Computed values

When Ca3MgRh4N4 in I4/mmm is calculated with HSEsol, the density of states within about 0.4 eV of the Fermi level is 0.323 states/eV per atom, the highest zone-centre vibration of the computed cell is 864.0 cm⁻¹ and the energy of mixing from CaRhN and MgRhN in the P4/mmm structure is 45.58 meV/atom.

When AuIr5Cr2 in #139 is calculated with DFT (PBEsol), the density of states within about 0.4 eV of the Fermi level is 0.961 states/eV per atom, the spin polarisation near the Fermi level is 45.26 %, the shear modulus (Hill average) is 185.9 GPa, the Young's modulus (Hill average) is 464.7 GPa, the highest zone-centre vibration of the computed cell is 234.7 cm⁻¹ and the largest spin moment on one atom is 2.041 μB.

We ran HSE06 hybrid DFT on Ga6N2P3As in P3m1 (+1% biaxial strain in the (0001) plane) and found that its density of states within about 0.4 eV of the Fermi level is 0.033 states/eV per atom, its energy relative to the unstrained cell is 2.258 meV/atom and its mean in-plane stress, positive in tension is 2.041 GPa.

When MoTa8W3 in #71 is calculated with DFT-LDA, the density of states within about 0.4 eV of the Fermi level is 0.962 states/eV per atom.

When BiCo4In4Sb3 in #215 (+2% uniaxial deformation along [110]) is calculated with rVV10, the density of states within about 0.4 eV of the Fermi level is 0.769 states/eV per atom.

We ran DFT (PBEsol) on LaPbO in P4/nmm (remark: doubtful) and found that its density of states within about 0.4 eV of the Fermi level is 0.297 states/eV per atom.

We ran r2SCAN meta-GGA on Au3AgY2Mg2 in #107 and found that its density of states within about 0.4 eV of the Fermi level is 0.484 states/eV per atom, its highest zone-centre vibration of the computed cell is 228.2 cm⁻¹ and its energy of mixing from MgYAu2 and MgYAg2 in the P4/mmm structure is -7.450 meV/atom.

When PdSi2 in #225 is calculated with HSE06 hybrid DFT, the density of states within about 0.4 eV of the Fermi level is 0.222 states/eV per atom.

When Al3Ga2O8 in #12 ((010) biaxial strain, ε = +1%) is calculated with TASK, the density of states within about 0.4 eV of the Fermi level is 0.399 states/eV per atom.

When MoTiW2Te8 in #156 is calculated with r2SCAN+rVV10, the density of states within about 0.4 eV of the Fermi level is 0.234 states/eV per atom.

When Zr6C5 in C2/m is calculated with DFT (PBEsol), the density of states within about 0.4 eV of the Fermi level is 0.284 states/eV per atom, the shear modulus (Hill average) is 148.4 GPa, the Young's modulus (Hill average) is 355.7 GPa, the Poisson's ratio (Hill average) is 0.199, the longitudinal speed of sound in a polycrystal is 7.747 km/s and the transverse speed of sound in a polycrystal is 4.751 km/s.

We ran N12 on AlScGe in #11 and found that its density of states within about 0.4 eV of the Fermi level is 0.343 states/eV per atom.

We ran optB88-vdW on Ir3S8 in R-3 and found that its density of states within about 0.4 eV of the Fermi level is 0.287 states/eV per atom.

We ran DFT-LDA on In3Nb2HfTi6 in #65 and found that its density of states within about 0.4 eV of the Fermi level is 1.194 states/eV per atom.

We ran r2SCAN+rVV10 on Mo2WO8 in #164 ((0001)-plane biaxial strain: +3%, cell clamped out of plane) and found that its density of states within about 0.4 eV of the Fermi level is 0.298 states/eV per atom and its mean in-plane stress, positive in tension is 5.890 GPa.

When PVO4 in #141 is calculated with rSCAN, the density of states within about 0.4 eV of the Fermi level is 0.246 states/eV per atom, the spin polarisation near the Fermi level is 100 % and the largest spin moment on one atom is 1.954 μB. When PVO4 (Cmcm) is measured, the ordered moment is 0.8 μB (for V, at 2 K, by neutron diffraction, on a powder).